Task: estimate the SCAN+rVV10 result for Ge<sub>2</sub>MgSSe<sub>2</sub> [P-3m1].
Answer: electron band mass 0.17 m₀

Q: What does r²SCAN give for CoGe [P6<sub>3</sub>/mmc]?
A: The mass per unit volume is 8.192 g/cm3, the avg. NN distance r<sub>NN</sub> is 2.378 angstrom, the lattice parameter along the a axis is 3.485 angstrom, the c-axis lattice parameter is 5.070 angstrom and the average Co-site bond length (8 nearest neighbors) is 2.417 angstrom.
Experimentally, CoGe (Ni3Sn4 type, C2/m) has a density of 8.24 g/cm³ (pycnometric).

Q: What does PET-OMAD-S (machine-learned potential) give for ScPt5In2 [I4/mmm] (+0.75% biaxial strain in the (001) plane)?
A: The V/N is 16 Å3/atom.

Task: estimate the PET-MAD-S 1.6 (machine-learned potential) result for MgZrCd [P4/nmm] (remark: doubtful: it relaxed to a cell whose proportions differ from the given one's by over 8%).
Answer: V/N 22 Å3/atom

Task: estimate the r²SCAN result for LuNiSi [I4<sub>1</sub>md].
Answer: V/N 17 Å3/atom

Task: estimate the GGA-PBEsol result for MgLaYAl [P42/mmc].
Answer: V/N 26 Å3/atom

Task: estimate the mBEEF result for YB<sub>2</sub>C [Pmma] (remark: doubtful: it includes the strain energy of another functional's geometry).
Answer: formation energy from the elements -0.5 eV per atom

Task: estimate the HSE06+D3 result for CClN [I4mm].
Answer: lattice parameter along the a axis 5.119 angstrom, c-axis lattice parameter 5.654 angstrom, mass per unit volume 1.378 g/cm3, avg. NN distance r<sub>NN</sub> 1.306 angstrom, distance from carbon to the closest atom in its first coordination shell 1.157 angstrom and maximum distance from C to its first-shell neighbors 1.157 angstrom

Q: What does PET-OMat-S (machine-learned potential) give for FeAg<sub>8</sub> [I4/mmm]?
A: The elastic constant C<sub>44</sub> is 34.93 GPa, the Poisson's ratio (Hill) is 0.385, the longitudinal sound velocity v<sub>l</sub> (polycrystalline) is 3.399 km/s, the polycrystalline transverse sound velocity is 1.469 km/s and the Debye characteristic temperature from elastic data is 191.0 K.

Q: What does HSE give for Mg<sub>2</sub>TlAl<sub>2</sub> [P2/m] (remark: without LO-TO splitting)?
A: The highest Γ-point phonon frequency is 348 1/cm.

Q: What does GGA-PBEsol give for BaCaAg4Ge2S8 [P222] (remark: doubtful: the gap is so narrow that the bands may be inverted)?
A: The electron band mass is 0.25 m₀.

Task: estimate the GGA-PBEsol result for SmNiO<sub>3</sub> [Pm-3m] (started as P4/mmm).
Answer: V/N 10 Å3/atom
In the lab, SmNiO3 (Pnma) shows a volume of 10.96 Å³/atom (diffraction).

Task: estimate the DFT-LDA result for RuFe<sub>3</sub>Ga<sub>4</sub> [P4/mmm] (remark: doubtful: it includes the strain energy of another functional's geometry).
Answer: formation energy from the elements -0.2 eV per atom

Q: What does GGA-PBEsol give for GeSi<sub>13</sub> [Cm] (+1.6% uniaxial strain along [010], other dimensions held)?
A: The hole conductivity effective mass (directional harmonic mean) is 0.224 m₀, the strain energy is 2.839 meV/atom and the uniaxial tensile stress (negative in compression) is 2.785 GPa.

Task: estimate the GGA-PBEsol result for Ce<sub>2</sub>Co<sub>2</sub>SiGeH<sub>2</sub> [P4mm].
Answer: formation energy from the elements -0.7 eV per atom

Task: estimate the r²SCAN result for LiAlSiGeO6 [P2] (+1% biaxial strain in the (010) plane, other dimensions held).
Answer: electron band mass 0.52 m₀

Task: estimate the GGA-PBEsol result for Ni2HgGa [P42/mmc] (on the lattice of Ir2HgGa).
Answer: density of states within about 0.4 eV of the Fermi energy 0.673 states/eV per atom

Task: estimate the r²SCAN result for Mg<sub>3</sub>Pt<sub>2</sub>Sn<sub>2</sub> [R-3m].
Answer: V/N 19 Å3/atom

Task: estimate the MACE-MPA-0 (machine-learned potential) result for HoCo3B2 [P6/mmm, No. 191].
Answer: V/N 11 Å3/atom
Experimentally, it has a volume of 10.99 Å³/atom (diffraction).

Task: estimate the HSE result for InAl<sub>3</sub>AsSb<sub>3</sub> [Pmm2].
Answer: calculated lowest direct bandgap 1.246 eV

Task: estimate the HSE12s result for Ra<sub>2</sub>Sr<sub>2</sub>SiGe [P-4m2] (on the lattice of Ba2Sr2SiGe).
Answer: calculated lowest direct bandgap 0.386 eV

Task: estimate the GGA-PBEsol result for Na<sub>2</sub>PdS<sub>2</sub> [Cmc2<sub>1</sub>].
Answer: V/N 20 Å3/atom

Task: estimate the HSE result for Nb2SbO7F [Cmmm] (+3% biaxial strain in the (001) plane).
Answer: calculated band gap 2.7 eV

Q: What does HSE give for AgAlS<sub>2</sub> [Amm2] (remark: doubtful: it includes the strain energy of another functional's geometry)?
A: The formation energy from the elements is -0.7 eV per atom.